When Nb4Rh4Ga2BiSb in I-4 is calculated with HSE06, the volume is 19 Å3/atom.
When HgK₂Se in Fm3̄m is calculated with vdW-DF2, the volume is 34 Å3/atom.
We ran r2SCAN on KTlPb2Cl6 in R3 (+1% biaxial strain in the (10-10) plane) and found that its volume is 34 Å3/atom.
When InCl₂Br in C2/m is calculated with rVV10, the volume is 28 Å3/atom.
When PtRh in Pm3̄m is calculated with TPSS, the volume is 15 Å3/atom.
When hexagonal tantalum diboride is calculated with PET-MAD-S 1.6 (machine-learned potential), the volume is 9 Å3/atom. As measured, TaB2 (P6/mmm) has a volume of 8.81 Å³/atom (diffraction).
When MgY2ScP in P4/mmm is calculated with HSE06, the volume is 28 Å3/atom.
When PdScMg₂ in F4̄3m is calculated with MACE-MPA-0 (machine-learned potential), the volume is 19 Å3/atom.
We ran PBEsol on Ga3AlN2P2 in P3m1 (+1.5% uniaxial strain along [11-20]) and found that its volume is 16 Å3/atom.
When TiSc₂CaO₆ in R3̄ is calculated with BLYP, the volume is 14 Å3/atom.
When ordered Sn₀.₆Si₀.₃Ge₀.₁ in R3m (+1% [112̄0] uniaxial strain) is calculated with MACE-MPA-0 (machine-learned potential), the volume is 29 Å3/atom.
When ordered Mg₀.₂Cd₀.₈S₀.₄Se₀.₆ in Imm2 (+1.5% (001) biaxial strain) is calculated with PBEsol, the volume is 26 Å3/atom.
We ran MACE-MPA-0 (machine-learned potential) on Y₂CaO₄ in Fd3̄m and found that its volume is 16 Å3/atom.
When InSc₂N₃ in P3̄m1 (+1% [0001] uniaxial strain) is calculated with rSCAN, the volume is 12 Å3/atom.
We ran MS-PBEl on Hf3Rh2Cu in P4/mmm and found that its volume is 17 Å3/atom.
We ran BEEF-vdW on CuLu₂La in P4mm and found that its volume is 27 Å3/atom.
We ran SevenNet-0 (machine-learned potential) on ordered Al₀.₅Ga₀.₅P₀.₂₅As₀.₂₅Sb₀.₅ in Amm2 and found that its volume is 26 Å3/atom.
When SnHfO₄ in C2/m is calculated with HSE06+D3(BJ), the volume is 13 Å3/atom.
We ran PBEsol on HgMg₂O₃ in C2/m and found that its volume is 12 Å3/atom.
When silicon dioxide in P2₁/c is calculated with PBEsol, the volume is 15 Å3/atom. When SiO2 (P3221) is measured, the volume is 12.55 Å³/atom (diffraction).
When ZnAl2SnP4 in I-42m is calculated with PET-OMAD-S (machine-learned potential), the volume is 21 Å3/atom.
When GaPdLaN in P4/nmm is calculated with optB88-vdW, the volume is 18 Å3/atom.
When In5P4As in I-4 is calculated with PBEsol, the volume is 26 Å3/atom.
When Al₈NP₇ in P4̄m2 (at 6 GPa) is calculated with PET-MAD-S 1.6 (machine-learned potential), the volume is 18 Å3/atom.
When ordered PtTe₀.₅S₁.₅ in P3̄m1 is calculated with r2SCAN+D3(BJ), the volume is 21 Å3/atom.
When wurtzite BeO in P63mc (+2% biaxial strain in the (10-10) plane) is calculated with r2SCAN, the volume is 7 Å3/atom. In the lab, unstrained BeO (P63mc) shows a volume of 6.90 Å³/atom (diffraction).
When NiRhMo₆ in Pm3̄ is calculated with MACE-MPA-0 (machine-learned potential), the volume is 15 Å3/atom.
When SnCr₃Ge₂ in P6/mmm is calculated with SevenNet-l3i5 (machine-learned potential), the volume is 16 Å3/atom.
We ran PET-MAD-S 1.6 (machine-learned potential) on ZnN6 in C2 (+1% uniaxial strain along [100]) and found that its volume is 14 Å3/atom.
When Zn₃Hg₄Se₂Te₅ in R3m (+2.4% (112̄0) biaxial strain) is calculated with GAM, the volume is 35 Å3/atom.
When ordered MgScMo₀.₅W₀.₅O₄ in C2/m (+1.5% [010] uniaxial strain) is calculated with r2SCAN (remark: not the ground state), the volume is 12 Å3/atom.
We ran PET-OMat-S+D3(BJ) (machine-learned potential) on Zn₂MgSe₂Te in P3m1 and found that its volume is 26 Å3/atom.